Simulation summary

Crystal	Space group	Functional	Volume [Å³/atom]	experiment
S2Ta3	I4/mmm	r2SCAN+D4	17.6	S2Ta3 (Aem2): volume = 18.05 Å³/atom (diffraction)